First-principles data

Au1 Cl1 O2 [C2/c, No. 15]
functional: r2SCAN+rVV10 shifted to the HSE06 gap
refractive index at 589 nm (along b): 2.43
refractive index at 589 nm (perpendicular to the bc plane): 2.47
refractive index at 589 nm (along c): 3.81

lithium strontium neptunium bromide (Li₂SrNpBr₈) [P1̄, No. 2]
functional: r2SCAN+rVV10 shifted to the HSE06 gap
refractive index at 589 nm (at 53° from b): 1.83
refractive index at 589 nm (at 31° from c): 1.87
refractive index at 589 nm (at 33° from a): 1.90

WSe2 [P63mc]
functional: r2SCAN shifted to the HSE06 gap + spin-orbit coupling
refractive index at 589 nm (across c): 4.44
refractive index at 589 nm (along c): 3.20
experiment: WSe2 (P63/mmc): refractive index = 3.99 (at 1550 nm, in the basal plane, spectroscopic ellipsometry), refractive index = 4.5 (at 589 nm, only one index listed)

magnesium tin vanadium oxide (Mg₂SnVO₆) [P1, No. 1]
functional: r2SCAN+U shifted to the HSE06 gap
refractive index at 589 nm (at 48° from c): 2.04
refractive index at 589 nm (at 21° from b): 2.07
refractive index at 589 nm (at 23° from a): 2.14

As2 Au1 O7 Sc1 [C2, No. 5]
functional: r2SCAN shifted to the HSE06 gap + spin-orbit coupling
refractive index at 589 nm (at 28° from a): 1.93
refractive index at 589 nm (along b): 1.97
refractive index at 589 nm (at 39° from c): 2.01

calcium magnesium bromide (Ca₃MgBr₈) [R3̄m, No. 166]
functional: r2SCAN+rVV10 shifted to the HSE06 gap
refractive index at 589 nm (across c): 1.83
refractive index at 589 nm (along c): 1.80

sodium chromium hafnium sulfide (Na₂Cr₂HfS₆) [C2/m, No. 12]
functional: r2SCAN shifted to the HSE06 gap
refractive index at 589 nm (perpendicular to the ab plane): 2.45
refractive index at 589 nm (along b): 2.95
refractive index at 589 nm (along a): 2.97

cesium gold plutonium selenide (CsAuPuSe₃) [Cmcm, No. 63]
functional: r2SCAN+rVV10 shifted to the HSE06 gap
refractive index at 589 nm (along a): 2.27
refractive index at 589 nm (along b): 2.66
refractive index at 589 nm (along c): 1.38

C₁₀H₆O₄ [P2₁/c, No. 14]
functional: r2SCAN+rVV10 shifted to the HSE06 gap
refractive index at 589 nm (at 52° from c): 1.64
refractive index at 589 nm (along b): 2.00
refractive index at 589 nm (at 34° from a): 3.04

Na2PdSe2 [Cmc21]
functional: r2SCAN shifted to the HSE06 gap
refractive index at 589 nm (along a): 4.06
refractive index at 589 nm (along b): 2.85
refractive index at 589 nm (along c): 3.22

Cr₂P₄O₁₃ (chromium(III) tetraphosphate) [P2₁/c, No. 14]
functional: r2SCAN+U shifted to the HSE06 gap
refractive index at 589 nm (nearly perpendicular to the ab plane): 1.68
refractive index at 589 nm (at 4° from a): 1.71
refractive index at 589 nm (along b): 1.72

Ba3 O5 Sc2 Se1 [P4/mmm, No. 123]
functional: r2SCAN shifted to the HSE06 gap
refractive index at 589 nm (across c): 2.17
refractive index at 589 nm (along c): 2.21